Simulation summary

With r²SCAN, we obtain for trigonal Ni2O6Y (P-31m) a maximum local magnetic moment of 0.13 Bohr magnetons, a magnetization of 0.12 T, a magnitude of the spin polarisation of the Fermi-level density of states of 98 % and a FM stabilisation energy against the most favourable competing order of 17 meV per magnetic atom.
With r²SCAN+U, we obtain for monoclinic CoF4Na (P2_1/c) a maximum local magnetic moment of 3.08 Bohr magnetons, a magnetization of 0.00 T and a FM stabilisation energy against the most favourable competing order of -65 meV per magnetic atom.
With r²SCAN, we obtain for tetragonal C4CdN4Ni (I4/mmm) a magnetic moment of 0.0 μB per atom.
With GGA-PBE, we obtain for Tl2SiS3 (P-1) a ΔHf of -0.6 eV atom⁻¹.
With r²SCAN, we obtain for Li2LaAlO4 (I-42m) a magnetic moment of 0.0 μB per atom.
With r²SCAN, we obtain for orthorhombic GaGe2Li (C222_1) a ΔHf of -0.2 eV atom⁻¹.
Calculations on monoclinic Ni7O8 (C2/m) with PBE+U yield a ρ of 5.91 g/cc and a D(EF) of 0.29 per eV per atom.
Calculations on trigonal C9Cl8Mn3Na2 (P-3m1) with r²SCAN+rVV10 yield a ΔHf of -1.0 eV atom⁻¹.
Calculations on hexagonal FeGeNi (P6_3/mmc) with r²SCAN yield a ρ of 8.54 g/cc, a formation energy with respect to competing phases of 52 meV/atom, an energy of cohesion of 4.53 eV atom⁻¹ and a D(EF) of 0.47 per eV per atom.
Calculations on Na2ZnTiO4 (C2) with r²SCAN yield a V/N of 14 Å3/atom.
With r²SCAN, we obtain for cubic BiGd2Pt (Pm-3m) a theoretical VBM–CBM gap of 0.0 eV.
Calculations on trigonal F3H2K (P3_121) with r²SCAN+rVV10 yield a ΔHf of -2.2 eV atom⁻¹. In the lab, F3H2K (P212121) shows a formation enthalpy of -1256 kJ/mol (298.15 K, National Bureau of Standards evaluated thermochemical data).